DFT results

Q: What does r²SCAN give for TiAl2 [Cmmm]?
A: The r2SCAN logarithmically averaged phonon energy ħω_log is 28.3 meV and the electron–phonon coupling constant times mean square phonon energy in r2SCAN is 174 meV².

Q: What does r²SCAN give for m-zirconium dioxide?
A: The G-modulus is 91.5 GPa and the Young's modulus is 236 GPa.
As measured, it has a shear modulus of 96 GPa (monoclinic, polycrystal, 298 K) and a Young's modulus of 240 GPa (monoclinic, ceramic).

Q: What does HSE06 give for copper(II) orthovanadate (Cu3V2O8) [P-1]?
A: The calculated band gap is 3.43 eV.
In the lab, it shows a band gap of 2.18 eV (powder, diffuse reflectance).

Task: estimate the G0W0@r2SCAN (with r2SCAN's spin-orbit coupling added) result for InGa2AlO6 [C2/c].
Answer: calculated G0W0+SOC direct band gap 4.66 eV and calculated offset of the smallest direct gap above the band gap in G0W0 with SOC 0.05 eV

Q: What does r2SCAN+U give for Mn2FeNbO6 [R3]?
A: The density ρ is 5.27 g cm⁻³ and the E_compound − E_competing phases is 36 meV/atom.

Task: estimate the r2SCAN+rVV10 result for BiGeSe [C2/m].
Answer: V/N 29.6 A^3/atom

Q: What does r²SCAN give for the (011) YPtCu surface [Cmcm]?
A: The γ_surf is 1.27 J m-2.

Q: What does r²SCAN give for Fe4CoAl2 [R-3m] (remark: not an altermagnet)?
A: The spin polarisation of the current along its most favourable direction is 0.00 %, the largest altermagnetic band splitting is 0.00 eV and the mean altermagnetic band splitting is 0.000 eV.

Task: estimate the derived from DFT (r2SCAN) result for Cd3TeS2 [Fdd2].
Answer: r²SCAN bandgap before the G₀W₀ correction 1.19 eV

Task: estimate the r2SCAN+rVV10 result for Ag2Ga2TeS3 [C2].
Answer: net magnetic moment μ 0.00 Bohr magnetons per atom

Q: What does HSE06 give for MgHgSe2 [Pmn21]?
A: The calculated direct gap E_g^dir is 1.35 eV.

Task: estimate the r²SCAN result for the (011) surface of Co2GeP [P21/c] (no spin).
Answer: work function φ 5.11 eV